First-principles data

| Formula | Symmetry | Case | Theory | Remark | Result | measured |
|---|---|---|---|---|---|---|
| RuZrPbSnO6 | #160 | superlattice with a 1 + 1 repeat | DFT-PBE | - | magnetic moment 0.20 μB/atom | - |
| CuNiCo | #44 | - | DFT-PBEsol | - | volume per atom 10.7 Å³/atom | - |
| PbSnSSe | #156 | superlattice with a 4 + 4 repeat | vdW-DF-cx | - | mean density of states in a window of roughly ±0.4 eV centred on EF 0.097 states/eV per atom | - |
| Mg2PbHgSe4 | #156 | superlattice with a 3 + 3 repeat | HSE06@PBE | doubtful: the k-mesh, or the interpolation on it, may be too coarse | calculated bandgap energy 0.98 eV | - |
| Sc2YN3 | #164 | - | DFT-PBE | - | E_f -1.82 eV per atom | - |
| ThNBr | P4/nmm | - | r²SCAN+SOC | - | volume per atom 22.6 Å³/atom | - |
| MoWSe4 | #187 | - | DFT (LDA) | - | volume per atom 19.6 Å³/atom | - |
| zinc-blende aluminum arsenide | - | - | DFT-PBEsol | - | Voigt–Reuss–Hill shear modulus 39.38 GPa; VRH-averaged elastic modulus E 100.0 GPa; elastic stiffness constant C11 107.8 GPa; elastic stiffness constant C12 54.57 GPa; elastic stiffness constant C44 51.23 GPa | shear modulus = 44 GPa, Young's modulus = 116 GPa, C11 = 120.5 GPa (cubic, 298 K), C12 = 57.5 GPa (zincblende), C44 = 59.5 GPa (zinc blende, 300 K) |
| Mo4S3Se4Te | #156 | - | vdW-DF | doubtful: it includes the strain energy of another functional's geometry | E_f -0.65 eV per atom | - |
| BiAg2Li4Sb | #115 | superlattice with a 3 + 3 repeat | DFT-PBEsol | - | E_f -0.42 eV per atom | - |
| BiAuPCl | #160 | - | rVV10 | - | calculated bandgap energy 0.00 eV | - |
| MoSeTe | - | freestanding sheet, untwisted bilayer, Se facing a hollow of the other layer | revTPSS | doubtful | conduction band minimum below the vacuum level 3.46 eV | - |
| Hf2ZrCB2 | P3m1 | - | PET-OMat-S (machine-learned potential) | - | volume per atom 13.7 Å³/atom | - |
| Nb2TiTaC2 | #156 | superlattice with a 1 + 1 repeat | SCAN | - | E_f -0.63 eV per atom | - |
| platinum diselenide (PtSe2) | - | freestanding sheet, two stacked monolayers, same orientation, selenium above deeper-lying selenium | PBE+D3(BJ) | - | calculated minimum direct band gap 0.778 eV | - |
| ReW3 | #10 | - | DFT-PBEsol | - | mean Re–neighbor distance (8 nearest neighbors) 2.717 Å | - |
| tin(IV) sulfide (SnS2) | - | freestanding sheet | PBE+D3(BJ) | - | conduction band minimum below the vacuum level 5.19 eV | - |
| NbZrCN | #99 | superlattice with a 4 + 4 repeat | MACE-MPA-0 (machine-learned potential) | - | volume per atom 11.9 Å³/atom | - |
| GeBiSbSe4 | - | freestanding sheet, two monolayers stacked with a 180° twist, selenium above deeper-lying selenium | DFT (LDA) | - | mean density of states in a window of roughly ±0.2 eV centred on EF 0.117 states/eV per atom | - |
| BaSrPt2AsP | P3m1 | 1 + 1 superlattice | DFT-PBE | - | mean density of states in a window of roughly ±0.4 eV centred on EF 0.510 states/eV per atom | - |
| Ti2SSe2Te | #6 | - | DFT (LDA) | - | mean density of states in a window of roughly ±0.4 eV centred on EF 0.632 states/eV per atom | - |
| indium monotelluride (InTe) | - | freestanding sheet, bilayer, parallel stacking, Te over Te | PBE+D3 | - | calculated bandgap energy 1.21 eV | - |
| MgCdSi2As4 | I-4 | - | DFT-PBEsol | - | calculated bandgap energy 1.10 eV | - |
| cubic perovskite TaSrO3 | #221 | - | DFT-PBEsol | - | cell length a 4.023 Å; theoretical density 8.075 g/cc; average nearest-neighbor distance 2.178 Å; mean Ta–neighbor distance (6 nearest neighbors) 2.011 Å | TaSrO3 (Pm-3m): a = 4.05 Å (film, 74 nm, FFT of cross-sectional TEM image) |